{"formula": "cubic Al₃InAs₄", "sg": "P4̄3m, no. 215", "case": "+0.5% axial strain in the [110] direction", "xc": "PBE", "remark": "without LO-TO splitting", "highest Γ-point phonon frequency [cm-1]": 351}
{"formula": "hexagonal CuHg₄As₃", "sg": "P6̄m2, no. 187", "xc": "PET-OMat-S (machine-learned potential)", "remark": "without LO-TO splitting", "highest Γ-point phonon frequency [cm-1]": 205}
{"formula": "hexagonal close-packed Sn", "xc": "PBEsol", "remark": "without LO-TO splitting", "highest Γ-point phonon frequency [cm-1]": 108, "experiment": "Sn (β-Sn, I41/amd): highest zone-centre phonon 132.5 cm⁻¹ (Γ5 mode, neutron scattering)"}
{"formula": "half-Heusler LuNiBi", "sg": "F-43m", "case": "-1% biaxial strain in the (001) plane", "xc": "PBEsol", "remark": "without LO-TO splitting", "highest Γ-point phonon frequency [cm-1]": 189}
{"formula": "trigonal Mg₃Bi₂", "xc": "PBEsol", "remark": "without LO-TO splitting", "highest Γ-point phonon frequency [cm-1]": 231}
{"formula": "Na3Cl2I", "sg": "P-3m1", "xc": "PBE", "remark": "without LO-TO splitting", "highest Γ-point phonon frequency [cm-1]": 211}
{"formula": "orthorhombic CSi₃", "sg": "Pmn2₁, no. 31", "xc": "SevenNet-0 (machine-learned potential)", "remark": "doubtful: it relaxed to a cell whose proportions differ from the given one's by over 8%; without LO-TO splitting", "highest Γ-point phonon frequency [cm-1]": 651}
{"formula": "cubic Ba₂PSbO₆", "sg": "Fm3̄m, no. 225", "xc": "r²SCAN", "remark": "without LO-TO splitting", "highest Γ-point phonon frequency [cm-1]": 695}
{"formula": "trigonal MoTaNbC₃", "sg": "P3m1, no. 156", "xc": "MACE-MPA-0 (machine-learned potential)", "remark": "without LO-TO splitting", "highest Γ-point phonon frequency [cm-1]": 596}
{"formula": "Ba3HfTi2O9", "sg": "Cmm2", "xc": "PBEsol", "remark": "without LO-TO splitting", "highest Γ-point phonon frequency [cm-1]": 756}
{"formula": "ReMnPt4Ga2", "sg": "R-3m", "xc": "PET-OMat-S (machine-learned potential)", "remark": "without LO-TO splitting", "highest Γ-point phonon frequency [cm-1]": 247}
{"formula": "w-InN", "case": "-1% axial strain in the [0001] direction", "xc": "AM05", "remark": "without LO-TO splitting", "highest Γ-point phonon frequency [cm-1]": 562, "experiment": "InN (F-43m): highest zone-centre phonon 457 cm⁻¹ (film, Raman scattering)"}
{"formula": "trigonal AlGaN₂", "sg": "P3m1, no. 156", "xc": "r²SCAN", "remark": "without LO-TO splitting", "highest Γ-point phonon frequency [cm-1]": 720}
{"formula": "CdZnSeTe", "sg": "Pmm2", "case": "-2.4% biaxial strain in the (100) plane", "xc": "SevenNet-l3i5+D3(BJ) (machine-learned potential)", "remark": "without LO-TO splitting", "highest Γ-point phonon frequency [cm-1]": 201}
{"formula": "rhombohedral B₂NP", "sg": "R3m, no. 160", "xc": "LDA", "remark": "without LO-TO splitting", "highest Γ-point phonon frequency [cm-1]": 1010}
{"formula": "trigonal TaS₂", "sg": "P3̄m1, no. 164", "case": "constrained to the HfS₂ lattice", "xc": "LDA", "remark": "without LO-TO splitting", "highest Γ-point phonon frequency [cm-1]": 343, "experiment": "unstrained TaS2 (2H, P63/mmc): highest zone-centre phonon 404 cm⁻¹ (single crystal, 300 K, Raman spectroscopy)"}
{"formula": "orthorhombic Mn₂Co", "sg": "Fmmm, no. 69", "xc": "PBEsol", "remark": "without LO-TO splitting", "highest Γ-point phonon frequency [cm-1]": 276}
{"formula": "trigonal SrCdZnAs₂", "sg": "P3m1, no. 156", "case": "(0001) plane strained biaxially by +3%", "xc": "PBEsol+U", "remark": "without LO-TO splitting", "highest Γ-point phonon frequency [cm-1]": 181}
{"formula": "FeSi-type RuSi", "sg": "P2₁3, no. 198", "xc": "PET-OMat-S (machine-learned potential)", "remark": "without LO-TO splitting", "highest Γ-point phonon frequency [cm-1]": 431}
{"formula": "OsAl2", "sg": "I4/mmm", "case": "-1.6% biaxial strain in the (001) plane", "xc": "PET-OMAD-S (machine-learned potential)", "remark": "without LO-TO splitting", "highest Γ-point phonon frequency [cm-1]": 447}
{"formula": "ZrCl", "case": "2D sheet, under an in-plane biaxial strain of +0.8%", "xc": "PBEsol", "remark": "without LO-TO splitting", "highest Γ-point phonon frequency [cm-1]": 306}
{"formula": "orthorhombic InS", "sg": "Pnnm, no. 58", "case": "+1.5% [100]/[001] shear strain", "xc": "SevenNet-0 (machine-learned potential)", "remark": "doubtful: it relaxed to a cell whose proportions differ from the given one's by over 8%; without LO-TO splitting", "highest Γ-point phonon frequency [cm-1]": 279, "experiment": "unstrained InS (Pnnm): highest zone-centre phonon 317.6 cm⁻¹ (single crystal, 300 K, Raman scattering)"}
{"formula": "Ti2CN", "sg": "P4/mmm", "case": "+0.8% uniaxial strain along [100]", "xc": "GFN1-xTB (tight binding)", "remark": "without LO-TO splitting", "highest Γ-point phonon frequency [cm-1]": 508}
{"formula": "rhombohedral Ca₃Ce₃CdPb", "sg": "R3̄m, no. 166", "xc": "MACE-MPA-0 (machine-learned potential)", "remark": "without LO-TO splitting", "highest Γ-point phonon frequency [cm-1]": 224}